Simulation summary

## SrPt (Cmcm)
r2SCAN+rVV10 results
net moment: 0.00 μB per atom

## tetragonal Al5Ga2Zn2V3 (#139)
r²SCAN results
remark: the magnetic order is undecided
net moment: 0.17 μB per atom

## orthorhombic PtCuSbS2 (#36), (010) surface
r²SCAN results
surface energy: 0.47 J/m²

## tetragonal CdPd2Y2 (#127)
BEEF-vdW results
density: 7.34 g/cm³
states at Fermi level: 0.83 per eV per atom

## Si: silicon with 2 C, 1 N and 1 H added, and 1 Si removed, structure 3b1be9
Our DFT code (PBEsol) results
energy from the start: -0.49 eV

## WS2 with 10% WSe2, doped with 10^20.6 cm⁻³ Nb, grown at 1000 °C with anion share 0.75
VASP (PBEsol with hybrid band edges) results
log10 of the holes per cm³: 20.60
acceptor level: 0.182 eV
supersaturation: 0.113 eV

## monoclinic LuTeBr (#12), (001) surface
r2SCAN+D4 results
surface energy: 0.06 J/m²

## orthorhombic germania (#62)
HSE results
calculated least direct gap: 4.56 eV
expt.: GeO2 (rutile, P42/mnm): band gap = 4.68 eV

## zavaritskite (BiOF) (P4/nmm), (001) surface
r2SCAN+rVV10 results
semilocal ionisation energy: 6.85 eV
semilocal electron affinity: 3.10 eV

## tetragonal ReNbO6 (#75)
r2SCAN+rVV10 results
density: 5.70 g/cm³
energy above competing phases: 14 meV/atom
cohesive energy: 6.18 eV/atom

## hexagonal CdBaOSe (#186)
HSE results
calculated band gap: 2.66 eV

## RaNi12B6 (Cmc21)
r²SCAN results
net moment: 0.00 μB per atom

## LiBiO2 (C2/c)
r2SCAN+D4 results
volume: 14.3 Å³ per atom
expt.: LiBiO2 (Ibam): volume = 14.51 Å³/atom (diffraction)

## TlSc2InS4 (P-6m2), (0001) surface
r2SCAN+rVV10 results
surface energy: 0.19 J/m²

## NdFeSi (P4/nmm)
r²SCAN results
remark: 4f moments left out
net moment: 0.00 μB per atom
expt.: saturation moment per atom = 0.467 μB (PbFCl type)

## hexagonal CoMn2Ge2 (#187)
r²SCAN results
density: 7.13 g/cm³
states at Fermi level: 0.413 per eV per atom

## tetragonal Rh2EuAs2 (#139)
r²SCAN results
density: 8.83 g/cm³
energy above competing phases: -15 meV/atom
cohesive energy: 4.68 eV/atom
states at Fermi level: 0.55 per eV per atom

## tetragonal molybdenum borosilicide (#140)
r²SCAN results
volume: 12.6 Å³ per atom
expt.: volume = 12.47 Å³/atom (diffraction)

## triclinic ordered Na1.2Li2.8SiO4 (#1)
r²SCAN results
density: 2.48 g/cm³
energy above competing phases: 47 meV/atom
cohesive energy: 4.86 eV/atom

## orthorhombic Cd2Rh3Ge (#65)
r²SCAN results
energy of formation: -0.36 eV per atom

## hexagonal Ir3Sc2Si (#194)
r²SCAN results
net moment: 0.00 μB per atom

## GaAs doped to 10^18.2 cm⁻³ with zinc, grown at 640 °C in 10^−1 bar of hydrogen with the anion chemical potential a fraction 0.4 of the way from the anion-poor to the anion-rich limit, and subsequently annealed at 475 °C
VASP (PBEsol with hybrid band edges) results
remark: in holes, at the solubility limit
log10 of the doping limit per cm³: 19.38

## rhombohedral AlGa6ScO12 (#146)
HSE results
calculated band gap: 5.12 eV

## ZnTe with Sb impurities at 10^17.75 cm⁻³, grown at 1000 °C under conditions corresponding to 0.2 on a scale from anion-poor (0) to anion-rich (1)
Our DFT code (r2SCAN) results
log10 of the holes per cm³: 18.07
log10 of the compensating charge per cm³: 12.96
supersaturation: -0.967 eV

## tetragonal Pd2SrSi2 (#139)
r2SCAN+rVV10 results
density: 6.47 g/cm³
energy above competing phases: -18 meV/atom
cohesive energy: 4.86 eV/atom
states at Fermi level: 0.54 per eV per atom

## TiTeSe (P3m1)
r2SCAN+D4 results
density: 5.49 g/cm³
states at Fermi level: 0.34 per eV per atom
expt.: TiTeSe (CdI2 type, P-3m1): density = 5.79 g/cm³ (X-ray diffraction)

## tetragonal AuPt2Ti (#129), (001) surface
r²SCAN results
surface energy: 1.62 J/m²

## HfZr2 (C2/m), (010) surface
r²SCAN results
work function: 4.24 eV

## orthorhombic Mg4NdCa2Ge4 (#71)
r²SCAN results
volume: 22.4 Å³ per atom

## tetragonal Mg2Sc (#129)
r²SCAN results
volume: 23.2 Å³ per atom

## CaPtGe (Pnma)
r²SCAN results
net moment: 0.00 μB per atom

## orthorhombic InLaGe (#74)
a learned potential, on a structure that the potential relaxed and DFT didn't results
volume by a learned potential, on a structure that it relaxed and DFT didn't: 25.80 Å³ per atom
formation energy by a learned potential, on a structure that it relaxed and DFT didn't: -0.654 eV per atom
energy above rivals by a learned potential, on a structure that it relaxed and DFT didn't: 82 meV per atom